Task: estimate the HSE result for sodium tellurate (No. 60).
Answer: calculated bandgap energy 3.89 eV

Q: What does HSE give for elpasolite Cs2KGaF6?
A: The calculated bandgap energy is 8.86 eV.

Q: What does the study of a defect (r²SCAN, against HSE06's band edges) give for a Na interstitial defect in BeCN2 (No. 119)?
A: The ΔHf of the defect at EF = E_VBM + Eg/2 in its most favorable growth limit is 2.68 eV and the midgap interstitial formation energy E_form relative to the elemental phase is 1.33 eV.

Q: What does r²SCAN give for YTeF (Cmcm)?
A: The B0 is 50 GPa.

Q: What does r²SCAN+rVV10 give for antiperovskite Ti3AlC?
A: The heat of formation is -0.67 eV atom⁻¹.

Q: What does r²SCAN give for Si3As4 (No. 121)?
A: The shear modulus is 44 GPa and the Young's modulus (Y) is 106 GPa.

Q: What does r²SCAN give for InGeSe (No. 166)?
A: The volume per atom is 28.2 Å3/atom.

Task: estimate the the study of doping limits (r²SCAN, against HSE06's band edges) result for Cd5Se4S (P3m1).
Answer: EC − EF at the n-type doping limit -0.87 eV, p-type doping limit relative to the valence band maximum -0.25 eV and lower of the two doping limits, each measured into the gap from its band edge -0.87 eV

Q: What does r²SCAN+U give for CuNbO3 (No. 161)?
A: The heat of formation is -2.22 eV atom⁻¹.

Task: estimate the r²SCAN+rVV10 result for CuIn2AsTe2 (No. 44).
Answer: calculated bandgap energy 0.09 eV

Task: estimate the RPBE result for the (1 3 0) surface of W3NiB3 (No. 63) (remark: on (130), O next to W, H to Ni and W).
Answer: dissociative adsorption barrier of gas-phase H2O (RPBE) 0.21 eV, RPBE activation energy for H2O* dissociation 0.68 eV, RPBE transition-state energy for H2O dissociation 0.214 eV and final-state energy EFS for H2O dissociation (adjacent fragments, RPBE) -0.82 eV

Q: What does HSE give for Pr2Ti2O5S2 (No. 139) (remark: 4f moments left out)?
A: The net magnetization is 0.00 μB/atom.

Task: estimate the HSE result for SrZnF4 (No. 88).
Answer: calculated minimum direct band gap 7.68 eV

Task: estimate the HSE06 with spin-orbit coupling result for half-Heusler LiMgSb (F-43m).
Answer: offset of the lowest direct bandgap above the fundamental bandgap (HSE06 hybrid functional with spin–orbit interaction) 0.86 eV and HSE06 band gap reduction due to spin-orbit coupling 0.23 eV

Task: estimate the r²SCAN result for the (1 0 1) surface of Ho5CuS4 (No. 12).
Answer: E_vac − EF 2.84 eV

Task: estimate the r²SCAN result for a neutral missing Ca atom in Ca2Pd2Bi (No. 71) (at the Ca-rich extreme).
Answer: E_form 2.77 eV

In the lab, SiC (R3m) shows a volume of 10.33 Å³/atom (diffraction).
Q: What does r²SCAN give for 4H-SiC (P63mc)?
A: The volume per atom is 10.3 Å3/atom.

As measured, FePO4 (phase not stated) has a formation enthalpy of -1297.5 kJ/mol (298 K).
Task: estimate the HSE result for monoclinic iron phosphate (No. 14).
Answer: heat of formation -2.14 eV atom⁻¹

Task: estimate the r²SCAN, against HSE06's band edges result for an Al atom occupying a Si lattice site in silica (No. 72).
Answer: acceptor ionization energy ΔEA from the valence band edge 2.50 eV and ionisation energy of the defect's deepest level with respect to the closer band edge 2.50 eV

Task: estimate the r²SCAN+rVV10 result for Ca3ZnO (Pm-3m).
Answer: Wulff shape elongation 1, Wulff shape flatness 1, surface area fraction of the dominant form on the equilibrium crystal shape 47 %, average surface energy of the equilibrium crystal shape 0.80 J/m², ΔEf (5 nm particle) -1.216 eV atom⁻¹ and sphericity of the equilibrium crystal shape 0.94

Task: estimate the r²SCAN+rVV10 result for AgCu2GeTe4 (No. 121).
Answer: crystal density 6.23 g/cm^3, formation energy with respect to competing phases 7 meV atom⁻¹, E_coh 3.28 eV atom⁻¹ and electronic DOS g(EF) 0.51 per eV per atom

Q: What does G0W0 with the Bethe-Salpeter equation (from r²SCAN) give for potassium dimolybdate (No. 2)?
A: The calculated Eg^opt (G0W0+BSE) is 3.80 eV, the energy of the lowest-lying direct excitonic state at the G₀W₀+BSE level is 3.80 eV and the calculated Eb of the optical-gap exciton is 2.10 eV.

Task: estimate the an optimally tuned hybrid (PBE-based) result for LuYO3 (No. 156).
Answer: tuned short-range Fock exchange fraction α 25.7 % and WF spread Ω for the orbital used to tune the hybrid 1.20 Å²

Q: What does r²SCAN give for a neutral missing Si atom in Si2BP (No. 122) (at the Si-rich extreme)?
A: The E_form is 3.83 eV.